CHGNet 0.3.0+D3(BJ) (machine-learned potential) predicts that monoclinic Ge1 Se6 Sn2 [C2/m] (+2.4% biaxial strain in the (001) plane, other dimensions held) has a total energy per atom referenced to zero strain of 5.673 meV atom⁻¹ and a mean in-plane stress (negative in compression) of 1.387 GPa.

r²SCAN+D3(BJ) gives an atomically thin sheet of Bi2 Te3 an E_vac − E_CBM of 4.1 eV.

vdW-DF2 gives orthorhombic Ag1 Au1 Br5 Li3 [Imm2] an electron effective mass of 0.41 m0.

MACE-MPA-0 (machine-learned potential) gives rhombohedral La2 Ni1 O6 Zn1 [R3̄] (+3% uniaxial strain along [0001], other dimensions held) a total energy per atom referenced to zero strain of 7.725 meV atom⁻¹ and a uniaxial tensile stress (negative in compression) of 6.565 GPa.

Measurements on unstrained SiC (4H, P63mc) find a hole mass of 1 m_e (300 K). r²SCAN gives 4H-SiC [P63mc] (-1.2% biaxial strain in the (0001) plane) a harmonic mean of the directional hole effective masses of 0.674 m0.

optB88-vdW gives Cu3Au-type Ag₃Au a calculated band gap E_g of 0.0 eV.

MACE-MPA-0 (machine-learned potential) predicts that trigonal Nb1 S3 Se1 W1 [P3m1] (remark: doubtful: it includes the strain energy of another functional's geometry) has a formation energy from the elements of -0.8 eV atom⁻¹.

PET-OMAD-S (machine-learned potential) predicts that Si7C4Ge3 [R3m] (at 3 GPa) has an atomic volume of 14 Å^3/atom.

HSE06@PBE predicts that orthorhombic Ge1 Hf1 O4 [Cmmm] (-1.6% uniaxial strain along [001]) has a calculated E_g^dir of 3.251 eV.

PET-OMat-S+D3(BJ) (machine-learned potential) gives monoclinic Al1 Br2 Cl2 Cu1 [Cm] (-1% uniaxial strain along [010]) an atomic volume of 23 Å^3/atom.

DFT-LDA gives rhombohedral Cu1 In1 S1 Se1 [R3m] (remark: doubtful: it includes the strain energy of another functional's geometry) a formation energy from the elements of -0.4 eV atom⁻¹.

In experiments on Co1 Fe1 (Pm-3m), the volume is 11.66 Å³/atom (diffraction). revPBE predicts that orthorhombic Co1 Fe1 [Cmmm] has an atomic volume of 12 Å^3/atom.

GGA-PBEsol predicts that hexagonal La1 Lu1 Ru6 Si4 [P6/mmm] has an atomic volume of 16 Å^3/atom.

GGA-PBE gives SnC [P63mc] an atomic volume of 17 Å^3/atom.

GGA-PBEsol gives theta-TaN (-3% biaxial strain in the (0001) plane) an average DOS within approximately ±0.2 eV of the Fermi level of 0.031 states/eV per atom, a total energy per atom referenced to zero strain of 54.87 meV atom⁻¹ and a mean in-plane stress (negative in compression) of -28.25 GPa.

DFT-LDA predicts that a sheet of AlBN2 has an ionization potential (IP) of 5.6 eV.

r²SCAN gives cubic perovskite CaTiO₃ an electron effective mass of 0.59 m0.

r²SCAN predicts that cubic Ca1 Cd1 Pt2 [Fm3̄m] has a formation energy from the elements of -0.6 eV atom⁻¹.

PBE0@PBE gives tetragonal Hf1 O4 Zr1 [P4̄m2] a calculated E_g^dir of 7.109 eV.

PBE+D3(BJ) predicts that Janus SnSSe [P3m1] (+3.6% uniaxial strain along [11-20]) (remark: doubtful) has an average high-frequency dielectric constant of 10.81 and a long-wavelength index of refraction (isotropic average) of 3.288.

Measurements on YTaO4 (P2/c) at ambient pressure find a volume of 12.25 Å³/atom (diffraction). GGA-PBEsol gives YTaO4 [P-4m2] (at 4 GPa) an atomic volume of 11 Å^3/atom.

PBEsol+D3(BJ) gives trigonal Mg1 O2 Zn1 [P3m1] a total-energy difference E − E(ordered Cm) of 2.231 meV atom⁻¹.

revTPSS gives hexagonal Mo1 O4 W1 [P6̄m2] a calculated E_g^dir of 1.353 eV.

In the lab, Ag1 Al1 O2 (P63/mmc) shows a volume of 11.09 Å³/atom (diffraction). DFT-LDA predicts that trigonal Ag1 Al1 O2 [P3m1] has an atomic volume of 12 Å^3/atom.